DFT results

Crystal  Symmetry  System  Functional  Remark  Result  experimental value
Hg₃Be₂Se₃Te₂  R3m, no. 160  4 GPa  LAK  -  calculated band gap 0.00 eV  -
Sc4CoAg3  P4/mmm  +3.6% uniaxial strain along [001], other dimensions held  EV93  -  density of states within about 0.2 eV of the Fermi level 0.847 states/eV per atom; spin polarisation near the Fermi level 2.92 %; largest spin moment on one atom 1.012 μB  -
Mn₁₄CrCo  P4/mmm, no. 123  4 GPa  MACE-MPA-0 (machine-learned potential)  -  volume 10.9 Å³ per atom  -
YZn₂Ga  Cmcm, no. 63  -  PBEsol  -  density of states within about 0.2 eV of the Fermi level 0.299 states/eV per atom  -
nickel perrhenate  P3̄, no. 147  parallel spins  rev-vdW-DF2  -  magnetic moment 0.18 μB per atom  -
Ca₃Se₂S  Pm, no. 6  -  mBJ  -  calculated smallest direct gap 3.721 eV  -
zircon-type ScPO4  I41/amd  +2.4% uniaxial strain along [100]  r2SCAN  -  hole mass (harmonic mean over directions) 2.522 m_e; energy relative to the unstrained cell 4.214 meV/atom; uniaxial stress, positive in tension 5.617 GPa  -
InGaCuO₄  R3m, no. 160  -  r2SCAN  -  magnetic moment 0.14 μB per atom  -
Li₂MgI₄  P1̄, no. 2  -  HSE12  -  calculated band gap 3.67 eV  -
ordered PbSe₀.₅S₀.₅  P4̄m2, no. 115  in the Hg₂SeS lattice  SCAN+rVV10  -  calculated band gap 0.00 eV  unstrained PbSe0.5S0.5 (alloy, Fm-3m): band gap 0.33 eV (300 K)
L12 Fe₃Ge  -  -  MACE-MPA-0 (machine-learned potential)  -  volume 12.2 Å³ per atom  Fe3Ge (P63/mmc): volume 12.21 Å³/atom (diffraction)
Cd₃PbTe₄  Pm3̄m, no. 221  -  r2SCAN  -  density of states within about 0.2 eV of the Fermi level 0.221 states/eV per atom  -
Cs₆BiSbSe₆  R3m, no. 160  in the Cs₆BiSbTe₆ lattice  HSE06  -  calculated smallest direct gap 2.556 eV; median energy of the optical transitions 6.012 eV  -
SnGeO3  R-3  -  r2SCAN+rVV10  -  lattice constant a 4.932 Å; lattice constant c 20.72 Å; density 5.462 g/cm³; mean distance to the nearest neighbour 1.939 Å; shortest distance from O to its first shell of neighbours 1.889 Å; longest distance from O to its first shell of neighbours 1.889 Å  -
A15 V3Pt  Pm-3n  at 4.5 GPa  SevenNet-l3i5 (machine-learned potential)  -  volume 13.7 Å³ per atom  V3Pt (Pm-3n) at ambient pressure: volume 13.89 Å³/atom (diffraction)
Sr2CaBr6  C2/m  -  PBEsol+D3(BJ)  -  volume 31.6 Å³ per atom  -
HfCuGe  P63/mmc  -  r2SCAN  -  volume 15.9 Å³ per atom  -
TiPd  P4/nmm, no. 129  in the TiAu lattice  optB86b-vdW  -  density of states within about 0.2 eV of the Fermi level 1.159 states/eV per atom; mean Fermi velocity 2.509 10⁵ m/s  -
Sc2Al3SiGe  P-1  -  r2SCAN  -  longest distance from Ge to its first shell of neighbours 2.922 Å  -
V₆C₃N  R3, no. 146  -  vdW-DF-C09  doubtful: it includes the strain energy of another functional's geometry  formation energy -0.81 eV per atom  -
chalcopyrite CdGeAs2  I-42d  -  PBEsol  -  lattice constant a 5.940 Å; lattice constant c 11.33 Å; density 5.564 g/cm³; mean distance to the nearest neighbour 2.494 Å; shortest distance from As to its first shell of neighbours 2.451 Å; longest distance from As to its first shell of neighbours 2.620 Å  a = 5.943 Å, density 5.6 g/cm³ (crystalline state)
ordered SrMgZn₀.₅Hg₁.₅Si₂  Cm, no. 8  -  PBEsol  without LO-TO splitting  highest zone-center phonon 304 cm⁻¹  -
Sn3S3Se2Te  P3m1  +0.8% biaxial strain in the (0001) plane  HSE06+D3(BJ)  -  calculated band gap 0.00 eV  -
copper germanium telluride  Imm2, no. 44  2 GPa  WC  -  density of states within about 0.2 eV of the Fermi level 0.177 states/eV per atom  -
Ca5Se4Te  I4/m  -  PBEsol  -  calculated band gap 1.76 eV  -
ScTiCu  P6̄2m, no. 189  -  PET-OMat-S (machine-learned potential)  -  bulk modulus 92 GPa  -
Au₃NbS₂Se₂  Cmm2, no. 35  -  PBEsol  -  calculated smallest direct gap 0.954 eV  -
Hg₂Mg₅S₄Se₃  R3m, no. 160  -  N12  -  hole mass (harmonic mean over directions) 0.308 m_e  -
SrAg₂SnS₃Se  P2, no. 3  -  PBEsol  -  reflectance at 589 nm 29.58 %; refractive index at 589 nm 3.266; extinction coefficient at 589 nm 0.595; refractive index at 193 nm 1.843; extinction coefficient at 193 nm 1.995  -
TaTiCu  P4/nmm, no. 129  in the HfTiCu lattice  PBEsol  -  density of states within about 0.2 eV of the Fermi level 1.226 states/eV per atom  -
RhZn₇  Fm3̄m, no. 225  -  LDA  -  volume 13.0 Å³ per atom  -
WIr₂Co  I4/mmm, no. 139  -  HSE06  without LO-TO splitting  highest zone-center phonon 265 cm⁻¹  -